First-principles data

orthorhombic LuRhO₃ in Pnma, no. 62 | G0W0 from r2SCAN (with r2SCAN's spin-orbit coupling added) | theoretical least direct gap by G0W0 with spin-orbit coupling: 2.34 eV | theoretical excess of the least direct gap over the band gap by G0W0 with spin-orbit coupling: 0.06 eV
K3BSe3 in R3m | DFT-HSE06 | theoretical least direct gap: 3.39 eV | density: 2.43 g/cm³ | energy above competing phases: 77 meV/atom
TaNiB in Pnma | PBEsol, quasi-harmonic to first order | mean linear thermal expansion at 300 K by PBEsol: 6.3 10⁻⁶/K | mean linear thermal expansion from 300 to 1000 K by PBEsol: 7.3 10⁻⁶/K | mean Grüneisen parameter at 300 K by PBEsol: 1.71
hexagonal Ta₅BAs₃ in P6₃/mcm, no. 193 | DFT-PBE | volume: 16 Å³/atom
Th2N2Se in P-3m1 | HSE06 under pressure (with r2SCAN's cells and pressures) | least direct HSE06 gap's slope with the logarithm of the volume: -1.24 eV
tetragonal Cs₂TiGa₂As₄ in P4₂/mcm, no. 132 | DFT-r2SCAN | net moment: 0.0 μB/atom
hexagonal Laves phase HfAl₂ | DFT-r2SCAN | volume: 17 Å³/atom
RbMn3O6 in Cmcm | r2SCAN+rVV10 | shear modulus: 29 GPa | Young's modulus: 77 GPa
orthorhombic NbVMo₂B₄ in Amm2, no. 38 | DFT-r2SCAN | shear modulus: 210.6 GPa | Young's modulus: 512 GPa
NiP2 in I4/mmm | DFT-r2SCAN | net moment: 0.0 μB/atom
RbIO4 in I41/a | DFT-PBE | theoretical band gap: 2.5 eV
monoclinic lithium hydrogen sulfate in P2₁, no. 4 | DFT-PBE | density: 1.82 g/cm³ | energy above competing phases: 11 meV/atom | cohesive energy: 4.30 eV/atom; vs observed: LiHSO4 (P21/c): density = 2.123 g/cm³ (286 K)
Cr2O3 in P212121 | r2SCAN+U | volume: 9 Å³/atom; vs observed: Cr2O3 (R-3c): volume = 9.66 Å³/atom (diffraction)
trigonal AlGeSbO₆ in P312, no. 149 | DFT-r2SCAN | density: 6.09 g/cm³ | energy above competing phases: 53 meV/atom | cohesive energy: 5.11 eV/atom
monoclinic RbCr₅Te₂Se₆ in C2/m, no. 12 | DFT-r2SCAN | net moment: 1.1 μB/atom
monoclinic ZnHfNb₂O₈ in P2, no. 3 | DFT-HSE06 | theoretical band gap: 4.9 eV